First-principles data

CCrHfN [R3m, No. 160], P = 5 GPa by CHGNet 0.3.0 (machine-learned potential) -> average volume per atom 10.0 Å³/atom
zirconium diphosphide [P6/mmm, No. 191] by MACE-MPA-0 (machine-learned potential) -> average volume per atom 16.7 Å³/atom [observed: ZrP2 (Pnma): volume = 16.69 Å³/atom (diffraction)]
AgBC [P6$_{3}$/mmc, No. 194] by BLYP (remark: doubtful: it relaxed to a cell whose proportions differ from the given one's by over 8%) -> average volume per atom 11.5 Å³/atom
GeSi$_{4}$ [R3m, No. 160], uniaxial strain ε = +3% along [0001] by GFN1-xTB (tight binding) -> average volume per atom 22.8 Å³/atom
BInMg$_{3}$ [Pm$\bar{3}$m, No. 221] by GGA-PBE -> average volume per atom 20.1 Å³/atom
Mg3Sb2 [P-3m1], -2.25% biaxial strain in the (0001) plane by MACE-MPA-0+D3(BJ) (machine-learned potential) -> average volume per atom 24.8 Å³/atom [observed: unstrained Mg3Sb2 (P-3m1): volume = 26.18 Å³/atom (diffraction)]
N$_{6}$Ti$_{3}$VW$_{2}$ [Amm2, No. 38], P = 4 GPa by DFT-LDA -> average volume per atom 9.1 Å³/atom
ε-elemental iron, uniaxial strain ε = -1.5% along [11$\bar{2}$0] by EAM (force field) -> average volume per atom 12.3 Å³/atom [observed: unstrained Fe (Im-3m): volume = 11.64 Å³/atom (10 K, diffraction)]
GeSi3C3Sn [C2], +3% biaxial strain in the (001) plane by PET-OMAD-S (machine-learned potential) -> average volume per atom 14.3 Å³/atom
HfWB2 [Amm2] by GGA-PBEsol -> average volume per atom 11.2 Å³/atom
FeMn$_{2}$Ni [P2/m, No. 10] by PET-OMat-S (machine-learned potential) -> average volume per atom 11.1 Å³/atom
lanthanum iron oxide [Pm$\bar{3}$m, No. 221] by GGA-PBEsol -> average volume per atom 11.0 Å³/atom [observed: LaFeO3 (Pnma): volume = 12.10 Å³/atom (50 K, diffraction)]